At the r²SCAN+rVV10 level, RaAlInTe4 in I222 (-2.4% uniaxial strain along [100]) shows a V/N of 37.4 A^3/atom.
According to optPBE-vdW, Na2Pd3O4 in Immm (-2% uniaxial strain along [001]) has a V/N of 12.5 A^3/atom.
According to r²SCAN+D3(BJ)-ATM, InSbSe3 in Cmc21 has a V/N of 26.9 A^3/atom.
At the PBEsol level, Ga5NAs4 in I-4 shows a V/N of 19.8 A^3/atom.
According to LC-ωPBE, NaLi2MoF6 in R-3 has a V/N of 12.3 A^3/atom.
At the PBEsol level, Ge5SSe2Te2 in R3m shows a V/N of 23.0 A^3/atom.
According to PBEsol, LaTaNbRu3 in I4/mmm has a V/N of 17.5 A^3/atom.
At the r²SCAN+D3(BJ) level, Hf2SnPtSe8 in P2/m ([100] axis strained uniaxially by -2.4%) shows a V/N of 24.6 A^3/atom.
According to r²SCAN, ordered In0.25Al0.75Bi in P3m1 has a V/N of 33.8 A^3/atom.
According to PBEsol0+SOC, PbSn2ZnSe4 in Cm has a V/N of 27.1 A^3/atom.
According to r²SCAN0+SOC, Li2CdSiSeTe3 in Cm has a V/N of 28.4 A^3/atom.
At the r²SCAN+SOC level, HfGaZn in Imma shows a V/N of 16.2 A^3/atom.
At the AM05 level, Sc4Ga5Si3 in Cm shows a V/N of 17.1 A^3/atom.
According to revTPSS, ordered GaP0.5Sb0.5 in R3m has a V/N of 24.4 A^3/atom.
According to r²SCAN+rVV10, Sr2CuIrIn4 in Amm2 has a V/N of 23.8 A^3/atom.
At the PBEsol level, ZnPb3Te4 in R3m shows a V/N of 39.3 A^3/atom.
At the HSE06 level, HfTeCl2 in R3m shows a V/N of 22.3 A^3/atom.
At the PBEsol level, Ge2BiGaTe5 in Cm shows a V/N of 30.2 A^3/atom.
According to PBEsol, ordered NbSe0.75S0.25 in P-6m2 (at 10 gigapascals) has a V/N of 16.0 A^3/atom.
According to r²SCAN+rVV10+SOC, NaYOsH6 in F-43m has a V/N of 9.5 A^3/atom.
At the LDA+U level, MnTe in I-4m2 shows a V/N of 30.8 A^3/atom. In the lab, MnTe (P63/mmc) shows a volume of 25.20 Å³/atom (diffraction).
At the r²SCAN level, ordered CuGaTe0.5S1.5 in C2 shows a V/N of 20.6 A^3/atom.
According to PBEsol, KBiS2 in P-3m1 has a V/N of 26.9 A^3/atom. In the lab, KBiS2 (R-3m) shows a volume of 27.18 Å³/atom (293 K, diffraction).
According to PBEsol, Sr2AuCoSi2 in P-4m2 (remark: not the ground state) has a V/N of 22.6 A^3/atom.
At the HSE06 level, Sr2BiF2 in I4/mmm shows a V/N of 24.0 A^3/atom.
According to M06-SX, In2AlSbAs2 in Cm has a V/N of 28.1 A^3/atom.
At the SOGGA11 level, Cu2In in I4/mmm shows a V/N of 16.1 A^3/atom.
At the PBEsol level, CaPbSO6 in P312 shows a V/N of 12.3 A^3/atom.
At the PBEsol level, Na2PbI4 in Cmmm (-1.2% biaxial strain in the (001) plane) shows a V/N of 37.0 A^3/atom.
At the HSE06 level, RhSn2 in I4/mcm (biaxially strained by +2% in the (110) plane) shows a V/N of 19.9 A^3/atom. Experiment gives unstrained RhSn2 (I4/mcm) a volume of 19.25 Å³/atom (diffraction).
According to AM05, rocksalt ZrN (biaxially strained by -0.8% in the (111) plane) has a V/N of 11.7 A^3/atom. In the lab, unstrained ZrN (Fm-3m) shows a volume of 11.99 Å³/atom (diffraction).
According to LDA, 1T-Sc2CCl2 in P-3m1 has a V/N of 16.9 A^3/atom.